First-principles data

## In₄TeSeS₂ (P3m1, No. 156)
PBE+D3(BJ) results
remark: doubtful: the gap is so narrow that the bands may be crossed or inverted
theoretical band gap: 0.1 eV

## cubic Ag-Cu-In compound AgCu$_2$In (F$\bar{4}$3m)
r2SCAN results
density of states within about 0.2 eV of the Fermi level: 0.265 states/eV per atom
mean Fermi velocity: 13.21 10⁵ m/s

## tetragonal Mn-Al compound Mn$_3$Al (I4/mmm), (001) in-plane biaxial strain of -1%
PET-OMat-S (machine-learned potential) results
volume: 12 Å³ per atom

## hexagonal lithium niobite (P6$_3$/mmc)
PBEsol results
lattice constant a: 2.891 Å
lattice constant c: 10.39 Å
density: 5.821 g/cm³
mean distance to the nearest neighbour: 2.110 Å
lab value: a = 2.9, c = 10.46 Å (experimental value quoted from earlier work)

## monoclinic In$_2$GeSiO$_7$ (Cm), (100) in-plane biaxial strain of +0.8%
HSE06@PBE results
theoretical band gap: 4.2 eV

## CaMnBiBr (Pmm2)
PBE results
remark: not the ground state
mean Fermi velocity: 1.759 10⁵ m/s
largest spin moment on one atom: 4.249 μB

## TaNbN2 (P3m1), at 10 GPa
PET-OMat-S (machine-learned potential) results
volume: 13 Å³ per atom

## MnZnTe2 (R3m)
PET-OMat-S (machine-learned potential) results
remark: not the ground state
volume: 31 Å³ per atom

## AgCoF4 (P213)
r2SCAN results
net magnetic moment: 0.7 μB per atom

## Ca2TiSnO6 (P4/mmm)
SevenNet-l3i5 (machine-learned potential) results
remark: without LO-TO splitting
highest zone-center phonon frequency: 788 cm⁻¹

## trigonal Pd-Au-Ag-Sn compound Pd$_4$Au$_3$Ag$_2$Sn$_3$ (P$\bar{3}$m1), (11$\bar{2}$0) in-plane biaxial strain of +2.4%
rSCAN results
density of states within about 0.4 eV of the Fermi level: 0.381 states/eV per atom

## rhombohedral iron platinum (R$\bar{3}$m)
AM05 results
net magnetic moment: 1.6 μB per atom
lab value: FePt (P4/mmm): net moment = 1.7 μB/atom

## monoclinic In$_4$Sb$_2$STe$_8$ (C2/m)
HSE06 results
theoretical band gap: 0.0 eV

## monoclinic SnGe$_3$S$_4$ (C2/m), (001) in-plane biaxial strain of -3%
PBE0 results
theoretical band gap: 0.0 eV
lab value: Ge0.75Sn0.25S (Pnma): band gap = 1.4 eV (nanostructure, diffuse reflectance)

## cubic Ta-Hg compound TaHg$_3$ (Pm$\bar{3}$m)
r2SCAN results
formation energy: 0.4 eV per atom

## tetragonal Hf-Mn-Al compound HfMn$_4$Al$_8$ (I4/mmm), applied [110]–[001] shear of +2.25%
LDA results
theoretical band gap: 0.0 eV